First-principles data

Ti5Ge3 (space group P63/mcm); r2SCAN; mean atomic volume: 16 Å3/atom; vs observed: volume 16.06 Å³/atom (diffraction)
YNiBC (space group P4/nmm); PBEsol; shear modulus: 95 GPa; modulus of elasticity: 240 GPa
(10-10) Mg<sub>2</sub>Mn<sub>3</sub>O<sub>8</sub> surface (space group P6<sub>3</sub>mc); r2SCAN+U; ionization energy: 6.7 eV
Cs<sub>2</sub>Ta<sub>3</sub>Br<sub>9</sub> (space group C2/m); r2SCAN; density: 5.30 g/cm3; energy above the convex hull of competing phases: -20 meV/atom; cohesive energy of the solid: 4.01 eV per atom
chalcopyrite zinc silicon diarsenide; AMSET (on r2SCAN's bands); electron drift mobility in the PV cell: 549.3 cm²/(V s); hole drift mobility in the PV cell: 489.9 cm²/(V s)
(11-20) Sr<sub>3</sub>IrN<sub>3</sub> surface (space group P6<sub>3</sub>/m); r2SCAN; E<sub>surf</sub>: 0.7 J/m²
CaPbTi<sub>2</sub>O<sub>6</sub> (space group Amm2); r2SCAN; bulk modulus K: 91 GPa
Mn<sub>3</sub>Pt (space group P6<sub>3</sub>/mmc); r2SCAN; maximum local moment m<sub>max</sub>: 3.95 Bohr magnetons; magnetic polarization J: 0.73 T; Fermi-level spin polarization magnitude: 22 %; energy by which FM order is favored over the best competing order: -209 meV per magnetic atom; vs observed: Mn3Pt (Pm-3m): ordered moment 3 μB (for Mn, 77 K, neutron powder diffraction)